First-principles data

VBiAl₂O₆ (space group R3) by PET-OMat-S (machine-learned potential) → bulk modulus 164 GPa
Y₂GeTiO₆ (space group R32) by PBEsol (remark: doubtful) → mean electron effective mass 2.66 m_e
Ga3PAs2 (space group Imm2) by MACE-MPA-0 (machine-learned potential) → elastic Debye temperature 337.9 K
Nb₂Mo₄IrPt (space group Pm), uniaxial strain ∥ [010]: +0.8% by LDA → lattice constant a 4.969 Å, lattice constant b 5.006 Å, lattice constant c 4.981 Å, density 12.83 g/cm³, mean distance to the nearest neighbour 2.539 Å, shortest distance from Pt to its first shell of neighbours 2.767 Å
Ta₄GeC₃ (space group P4̄3m) by PET-OMAD-S (machine-learned potential) → volume 16 Å³/atom
Hf₂Ta₃C₅ (space group R3̄m), uniaxial strain ∥ [11̄00]: -1% by PW91 → density of states within about 0.2 eV of the Fermi level 0.253 states/eV per atom
Pt4Pd (space group C2/m), +1% biaxial strain in the (001) plane by MACE-MPA-0 (machine-learned potential) → energy relative to the unstrained cell 1.998 meV/atom, mean in-plane stress, positive in tension 2.012 GPa
alpha-CsPbBr₃ by AM05 → volume 42 Å³/atom; vs expt.: volume = 40.45 Å³/atom (diffraction)
Nb₂MoN₃ (space group P3̄m1) by r2SCAN → volume 11 Å³/atom
Cu₂CdSnO₄ (space group C2/m), (001)-plane biaxial strain: -0.75% by PBEsol → energy relative to the unstrained cell 1.188 meV/atom, mean in-plane stress, positive in tension -1.672 GPa
Zr₂TiMoSi₈ (space group P2) by r2SCAN → density of states within about 0.4 eV of the Fermi level 0.268 states/eV per atom
rock-salt SrO (space group Fm3̄m) by PBEsol+D3 → calculated band gap 3.2 eV; vs expt.: band gap = 5.7 eV
ordered In₀.₅Sc₀.₅N (space group P3m1), in the InAlN₂ lattice by PET-MAD-S 1.6 (machine-learned potential) → bulk modulus 252 GPa
Cu₂FeSnSe₄ (space group Fmm2), (100)-plane biaxial strain: -0.8% by PBE → lattice constant a 8.204 Å, lattice constant b 8.090 Å, lattice constant c 11.26 Å, density 5.489 g/cm³, mean distance to the nearest neighbour 2.442 Å, shortest distance from Se to its first shell of neighbours 2.405 Å; vs expt.: unstrained Cu2FeSnSe4 (tetragonal, I-42m): density = 5.6 g/cm³
Sr₂TiBiO₆ (space group P4/mmm), in the Sr₂TiNbO₆ lattice by optB88-vdW → density of states within about 0.2 eV of the Fermi level 0.084 states/eV per atom
ZrGe3O8 (space group P2/m) by vdW-DF-cx (remark: doubtful: it includes the strain energy of another functional's geometry) → formation energy -2.1 eV/atom